{"formula": "Ru5Ni", "sg": "R32", "case": "nickel-site cobalt, site fraction 1/4", "xc": "DFT-r2SCAN", "lattice parameter along the a axis [Å]": 4.615, "c [Å]": 12.71, "average bond length at the dopant site (12 nearest neighbors) [Å]": 2.629, "ΔV_atom/V_atom [%]": -0.140}
{"formula": "Ta6NbWC4N4", "sg": "Fmm2", "xc": "DFT-r2SCAN", "avg. distance from W to its 6 NNs [Å]": 2.233}
{"formula": "Sb4AsTe7", "sg": "P-3m1", "case": "Si substituting for As, 1 in 4", "xc": "BEEF-vdW", "substitutional energy [eV]": 0.1}
{"formula": "Y2HfN3", "sg": "I4/mmm", "case": "(110) facet, 9.5 Å slab", "xc": "r²SCAN+SOC", "remark": "doubtful", "vacuum work function [eV]": 1.6}
{"formula": "MnIr2Ni6", "sg": "P-1", "xc": "TASK", "remark": "not the ground state", "calculated bandgap energy [eV]": 0.0}
{"formula": "rock-salt TiC", "sg": "Fm-3m", "case": "Ag substituting for Ti, 1 in 16", "xc": "DFT-PBEsol", "DOS within ~0.4 eV of EF [states/eV per atom]": 0.208}
{"formula": "Y2Pd5Ag", "sg": "I4/mmm", "xc": "DFT-PBEsol", "DOS within ~0.4 eV of EF [states/eV per atom]": 0.180}
{"formula": "Ti4GaSiC2", "sg": "P-6m2", "xc": "revTPSS", "DOS within ~0.4 eV of EF [states/eV per atom]": 0.373}
{"formula": "CuHg2BSe4", "sg": "C2", "xc": "DFT-HSE06", "calculated bandgap energy [eV]": 0.7}
{"formula": "Ga6Se5S", "case": "Te substituting for Se (site 4 of 5) in a sheet, 1 in 15", "xc": "DFT-PBEsol", "calculated largest gap near EF [eV]": 2.064, "calculated energy of the lowest unoccupied state relative to the highest occupied state [eV]": 2.064}
{"formula": "CoNiAl3", "sg": "Imm2", "xc": "MACE-MPA-0 (machine-learned potential)", "volume [Å^3/atom]": 13}
{"formula": "La2CrO6", "sg": "C2/c", "case": "(001) facet, 12.0 Å slab", "xc": "DFT-HSE06", "calculated bandgap energy [eV]": 3.3, "experiment": "bulk La2CrO6 (C2/c): band gap 2.39 eV (powder, diffuse reflectance absorption edge)"}
{"formula": "Ca2MgCu4Si3", "sg": "C222", "xc": "HISS", "DOS within ~0.4 eV of EF [states/eV per atom]": 0.299}
{"formula": "BaAuSbTe3", "sg": "P2_1/m", "case": "(010) facet, 6.7 Å slab", "xc": "DFT-PBEsol", "electron affinity χ [eV]": 3.7}
{"formula": "TiV5", "sg": "Cmmm", "case": "(100) facet, 6.4 Å slab", "xc": "DFT-PBEsol", "vacuum work function [eV]": 4.9}
{"formula": "delta′-Ti2N", "sg": "I4_1/amd", "case": "titanium-site bismuth, site fraction 1/20", "xc": "DFT (LDA)", "DOS within ~0.4 eV of EF [states/eV per atom]": 0.603}